- Zr5MgBa4O15 in Cmmm, #65: r²SCAN0 calculated Eg (direct) 5.687 eV
- zinc thiogallate in I-4, #82, on the lattice of ZnGa2Se4: HSE06@PBE calculated Eg (direct) 2.919 eV
- ordered Ga0.5Al1.5O3 in R-3, #148: GGA-PBEsol calculated Eg (direct) 4.848 eV [measured: Ga0.5Al1.5O3 (alloy, R-3c): band gap 7.88 eV (film, XPS energy-loss onset)]
- ordered Mg0.5Zn0.5O in R3m, #160: PBE+D3(BJ) calculated Eg (direct) 1.484 eV [measured: Mg0.5Zn0.5O (alloy, P63mc): band gap 4.5 eV (film)]
- alpha-lithium gallate: PBE0@PBE calculated Eg (direct) 6.644 eV [measured: LiGaO2 (Pna21): band gap 5.2 eV]
- SnTi3C4 in P-43m, #215: r²SCAN+SOC calculated Eg (direct) 1.702 eV
- CaH12O6I2 in P321, #150: LAK calculated Eg (direct) 3.741 eV
- cubic STO: GW (G0W0 from PBE) calculated Eg (direct) 3.762 eV [measured: smallest direct gap 3.75 eV (cubic perovskite, Γ-Γ)]